Calculated properties

PbSn2Ca3Te6 (C2/m, No. 12), ε_biax = +0.5% in the (001) plane
functional: PBEsol
volume: 31.9 Å³ per atom

Bi2Au2K3Cs (Pm, No. 6)
functional: AM05
volume: 37.9 Å³ per atom

Cd2MgP2 (P-3m1, No. 164)
functional: PBEsol
volume: 20.1 Å³ per atom

Nb2WZrN4 (P3m1, No. 156)
functional: HSE06
volume: 10.6 Å³ per atom

SnInAu (F-43m, No. 216)
functional: WC
volume: 24.4 Å³ per atom

Ti3NbPd8 (C2/m)
functional: PBEsol
volume: 15.0 Å³ per atom

Zn2GeSiN4 (I-42m, No. 121)
functional: PET-OMat-S (machine-learned potential)
volume: 11.1 Å³ per atom

Pb4NiIr (P4/mmm, No. 123)
functional: PET-OMat-S (machine-learned potential)
volume: 24.7 Å³ per atom

AlTl2AgF6 (Fm-3m, No. 225)
functional: HISS
volume: 15.6 Å³ per atom

BaGa2Te4 (Cccm)
functional: vdW-DF-cx
volume: 34.3 Å³ per atom

HfSn2Te6 (R-3), at 2 GPa
functional: rVV10
volume: 31.5 Å³ per atom

CdPb2I6 (P-31m, No. 162), at 1.5 GPa
functional: r2SCAN+D3(BJ)
volume: 37.9 Å³ per atom

D022 TaPt3 (I4/mmm)
functional: HSE06
volume: 15.5 Å³ per atom
measured: TaPt3 (Pmmn): volume = 15.39 Å³/atom (diffraction)

CuPtNb2 (I4/mmm, No. 139)
functional: r2SCAN
volume: 15.6 Å³ per atom

MgRb2I2Cl2 (I4/mmm, No. 139)
functional: r2SCAN
volume: 39.8 Å³ per atom

Zn2Mg2S3Se (P3m1, No. 156), uniaxially strained by +2% along [11-20]
functional: PBEsol
volume: 21.8 Å³ per atom

BiInSb2S6 (Imm2)
functional: HSE06
volume: 23.6 Å³ per atom

Al3CuFe2 (P4/mmm, No. 123), uniaxially strained by -0.75% along [110]
functional: PBEsol
volume: 11.8 Å³ per atom

Sc2SrTe4 (P2/m, No. 10)
functional: GAM
volume: 35.7 Å³ per atom

tetragonal PtS, uniaxially strained by +2% along [100]
functional: r2SCAN
volume: 18.9 Å³ per atom
measured: unstrained PtS (P42/mmc): volume = 18.36 Å³/atom (diffraction)

AuInI2 (C2/m, No. 12), uniaxially strained by -1% along [100]
functional: HSE06
volume: 42.3 Å³ per atom

Cd3HgS2Te2 (P3m1, No. 156)
functional: Stillinger-Weber (force field)
volume: 29.1 Å³ per atom

InAgTe2 (I-42d, No. 122)
functional: r2SCAN
volume: 34.1 Å³ per atom
measured: volume = 33.02 Å³/atom (diffraction)

Al3GaBP5 (R3m, No. 160), ε_biax = -2% in the (0001) plane
functional: PBEsol
volume: 18.1 Å³ per atom

double perovskite TaAlSr2O6
functional: LDA
volume: 11.4 Å³ per atom

ordered Si1.5Ge0.5C (Imm2, No. 44)
functional: HSE06
volume: 13.0 Å³ per atom

PdZr3 (Pm-3n, No. 223)
functional: r2SCAN
volume: 20.5 Å³ per atom

Pb2CdSn3Te6 (C2/m)
functional: HSE06
volume: 32.4 Å³ per atom

AlGaSrS4 (P4/nbm, No. 125)
functional: PET-OMAD-S (machine-learned potential)
volume: 22.9 Å³ per atom

Cu2O3 (Fdd2)
functional: LDA
volume: 9.3 Å³ per atom

Al3GaN2P2 (Pm, No. 6), uniaxially strained by +4.5% along [001]
functional: r2SCAN
volume: 15.2 Å³ per atom

AlGa2BP4 (R3m, No. 160)
functional: GFN1-xTB (tight binding)
volume: 19.6 Å³ per atom